With PBE+D3(BJ), we obtain for Zn2STe [P3m1] ((11-20) biaxial strain, ε = -1.5%) a calculated lowest direct bandgap of 0.280 eV.
With HSE06@PBE, we obtain for a two-dimensional (2D) nanosheet of SnS2 (tin disulfide) (uniaxial strain of -0.8% parallel to the shortest primitive vector) a calculated lowest direct bandgap of 2.631 eV.
With r2SCAN, we obtain for AlGaHfMoO8 [Cm] (+1.2% biaxial strain in the (010) plane) a calculated lowest direct bandgap of 2.153 eV.
With B3LYP, we obtain for cubic lead titanate [Pm-3m] a calculated lowest direct bandgap of 3.124 eV.
Measurements on unstrained LiGaO2 (Pna21) find a band gap of 5.6 eV (powder, optical band gap). With PBEsol, we obtain for beta-lithium gallate (-0.5% [010] uniaxial strain) a calculated lowest direct bandgap of 3.265 eV.
With r2SCAN, we obtain for TaVO5 [I4mm] a calculated lowest direct bandgap of 0.386 eV.
With TPSS, we obtain for matlockite-type yttrium oxychloride (at the lattice parameters of PrOCl) a calculated lowest direct bandgap of 5.239 eV.
With PBE+U, we obtain for Zr3TiO8 [Pmm2] a calculated lowest direct bandgap of 3.075 eV.